First-principles data

ZrNi2Si2 (I4/mmm), Li substituting for Si, 1 in 10
functional: SevenNet-0 (machine-learned potential)
substitution energy: 1.68 eV

Ti8C4O3 (C2/m), neutral C vacancy (site 3 of 3), 30-atom host supercell, chemical potentials taken from the elemental phases
functional: r2SCAN
formation energy: 1.75 eV

ZrTi3N2(010) (Amm2), film thickness 13.9 Å
functional: r2SCAN
mean distance to the nearest neighbour: 2.085 Å
distance between the film's outermost nuclei: 12.99 Å
shortest distance between two atoms: 1.992 Å

Ba2TeH2 (I4/mmm)
functional: r2SCAN
volume: 27.0 Å³ per atom

full-Heusler Ba2AuSb(110), film thickness 11.5 Å
functional: r2SCAN+D3(BJ)
electron affinity: 2.45 eV

VWN2 (P3m1), Ni-for-vanadium substitution (site 3 of 3), on 1 of 12 sublattice sites
functional: r2SCAN
remark: doubtful: the result may have an error that comes from the set-up or the analysis
mean distance from the doped site to its 6 nearest neighbours: 2.181 Å

D03 Fe3Ge
functional: PBEsol
density of states within about 0.2 eV of the Fermi level: 0.762 states/eV per atom
mean Fermi velocity: 2.707 10⁵ m/s
spin polarisation near the Fermi level: -18.74 %
largest spin moment on one atom: 2.566 μB
lab value: Fe3Ge (Pm-3m): ordered moment 2.2 μB (for Fe, magnetization and Mossbauer spectroscopy)

Sc4InGaN2 (P-6m2)
functional: SevenNet-l3i5 (machine-learned potential)
lowest optical phonon at the zone centre (negative if imaginary): 66.12 cm⁻¹